{"formula": "Pt2STe", "sg": "R3m", "case": "sheet, 2 layers", "xc": "optB88-vdW", "remark": "doubtful", "work function [eV]": 4.67}
{"formula": "TiGeO₄", "sg": "P6₃mc, #186", "xc": "DFT (PBEsol)", "density ρ [g/cc]": 2.256, "a-axis length [Å]": 5.771, "mean separation ⟨d⟩ between titanium and its 4 closest neighbors [Å]": 1.795}
{"formula": "Na₂TeO₃ (sodium tellurite)", "sg": "P321, #150", "xc": "MACE-MPA-0+D3(BJ) (machine-learned potential)", "atomic volume [Å^3/atom]": 15.0, "experiment": "Na2TeO3 (P21/c): volume 14.67 Å³/atom (diffraction)"}
{"formula": "ordered PdTe₀.₅Se₁.₅", "sg": "Pc, #7", "case": "neutral selenium on the tellurium site (SeTe), 24-atom cell, from the pure elements", "xc": "DFT (PBE)", "remark": "doubtful: it includes the strain energy of another functional's geometry", "ΔE_f [eV]": -0.15}
{"formula": "Rb₂SnF₆ (rubidium hexafluorostannate)", "sg": "P3̄m1, #164", "case": "(101̄0) surface plane, 21.4 Å film", "xc": "DFT (PBEsol)", "calculated minimum direct energy gap [eV]": 5.177}
{"formula": "Sc2AgGeN4", "sg": "P-6m2", "case": "Mo substituting for Sc, 1 in 8", "xc": "PET-MAD-S 1.6 (machine-learned potential)", "substitution energy [eV]": 2.45}
{"formula": "BiSbSTe2", "sg": "R3m", "case": "sheet, 3 layers", "xc": "optB88-vdW", "remark": "doubtful: the gap is so narrow that the bands may be crossed or inverted", "calculated electronic band gap [eV]": 0.04}
{"formula": "TiWAl₆", "sg": "C2/m, #12", "case": "cadmium-on-aluminum substitution (CdAl) (next to 8 Al, 2 Ti and 2 W), 1 in 18", "xc": "SevenNet-0 (machine-learned potential)", "substitution energy [eV]": 1.20}
{"formula": "Al5P3As2", "sg": "R3m", "case": "(11-20) surface, 7.9 Å film", "xc": "PET-OMAD-S+D3(BJ) (machine-learned potential)", "surface energy γ [J/m2]": 1.17}
{"formula": "galena (PbS)", "sg": "Fm-3m", "case": "neutral O interstitial, 32-atom cell, S-rich", "xc": "DFT (PBE)", "ΔE_f [eV]": -0.24}
{"formula": "ordered PtGe₀.₂₅Si₀.₇₅", "sg": "Pm, #6", "case": "gallium-on-silicon substitution (GaSi) (site 2 of 3), 1 in 12", "xc": "PET-OMAD-S (machine-learned potential)", "substitution energy [eV]": -0.11}
{"formula": "Ga₄Al₄N₂As₅P", "sg": "Cm, #8", "xc": "DFT-LDA", "remark": "doubtful", "hole conductivity effective mass (directional harmonic mean) [m₀]": 0.459}
{"formula": "CsCl-type ZrRu(110)", "case": "4.6 Å film", "xc": "DFT (PBE)", "work function [eV]": 4.14}
{"formula": "VTaNbC3", "sg": "P3m1", "case": "neutral Nb vacancy, 24-atom cell, from the pure elements", "xc": "WC", "remark": "doubtful: it includes the strain energy of another functional's geometry", "ΔE_f [eV]": 4.94}
{"formula": "ordered Si₀.₅Ge₀.₅", "sg": "P3m1, #156", "case": "phosphorus-on-germanium substitution (PGe), 1 in 18", "xc": "DFT (r2SCAN)", "remark": "doubtful", "net μ_spin per cell [μB]": 0.000, "maximum local spin moment [μB]": 0.000}
{"formula": "ordered InSe₀.₅S₀.₅", "sg": "R3m, #160", "case": "two-dimensional structure, 1 layer", "xc": "r²SCAN+D3(BJ)", "remark": "doubtful", "IP [eV]": 6.52}